First-principles data

We ran PBEsol on Nb substituting for Ta in TaV2Si6 (space group C222) (1 in 4) and found that its density of states within about 0.4 eV of the Fermi level is 0.413 states/eV per atom.
We ran r2SCAN on a substitutional magnesium impurity at the cadmium site (Mg_Cd) in CdSn2As2 (space group R-3m) (25% Mg) (remark: doubtful) and found that its lattice constant c is 25.80 Å.
When a substitutional magnesium impurity at the lanthanum site (Mg_La) in LaCuO3 (space group R-3c) (12.5% Mg) is calculated with PBEsol (remark: doubtful), the density of states within about 0.4 eV of the Fermi level is 0.269 states/eV per atom.
We ran HSE06 on Sn substituting for Al (next to 1 As and 3 P) in Ga3Al3P5As (space group P2) (1 in 6) (remark: doubtful: it includes the strain energy of another functional's geometry) and found that its substitution energy is 2.52 eV.
When a substitutional indium impurity at the gallium site (In_Ga) in Zr4GaSi (space group I422) (1 in 4) is calculated with HSE06, the substitution energy is 1.19 eV.
When delta-AuSn is calculated with LDA, the density of states within about 0.4 eV of the Fermi level is 0.327 states/eV per atom.
When RuCo5Ni (space group R3m) is calculated with r2SCAN, the density of states within about 0.2 eV of the Fermi level is 0.920 states/eV per atom, the spin polarisation near the Fermi level is -45.51 % and the largest spin moment on one atom is 1.995 μB.
When neutral antisite cobalt on the nickel sublattice (Co_Ni) (14-fold site) in Co5Ni2Ge4 (space group P3m1) (33-atom cell) is calculated with PBEsol, the density of states within about 0.4 eV of the Fermi level is 0.968 states/eV per atom, the spin polarisation near the Fermi level is -28.11 %, the net spin moment of the cell is 8.014 μB and the largest spin moment on one atom is 1.104 μB.
We ran PBEsol on Cu4Ni2SiGeO10 (space group Cm) (remark: doubtful) and found that its energy of mixing from Cu2NiSiO5 and Cu2NiGeO5 in the C2/m structure is 0.941 meV/atom.
We ran HSE06 on a substitutional lead impurity at the molybdenum site (Pb_Mo) in Zn2Mo3O8 (space group P63mc) (1 in 6) (remark: doubtful: this method may have relaxed the cell to another structure than the given one) and found that its calculated widest gap near the Fermi level is 0.745 eV and its calculated gap between filled and empty levels is 0.745 eV. Experiment gives undoped Zn2Mo3O8 (P63mc) a band gap of 1.55 eV (single crystal, photoelectrochemical photocurrent spectrum).
When a nanosheet of 1T-HfSe2 (1 layer) is calculated with rev-vdW-DF2, the ionization potential is 5.69 eV.
When a nanosheet of SbSeO (space group C2) (1 layer) is calculated with rVV10, the formation energy is -0.63 eV/atom.
We ran optB88-vdW on the (100) surface of HfTaAu (space group P4/nmm) (10.3 Å film) and found that its density of states within about 0.2 eV of the Fermi level is 0.852 states/eV per atom.
We ran PBEsol on the Hf5NbRu6 (001) surface (space group Immm) (20.3 Å film) and found that its density of states within about 0.2 eV of the Fermi level is 0.446 states/eV per atom.
When the RbMgIrCl6 (11-20) surface (space group P312) (12.5 Å film) is calculated with HSE06, the surface energy is 0.36 J/m2.
We ran r2SCAN on a neutral germanium monovacancy (V_Ge) in Na6CdGe2 (space group C2/m) (36-atom cell, from the pure elements) and found that its formation energy is 1.54 eV.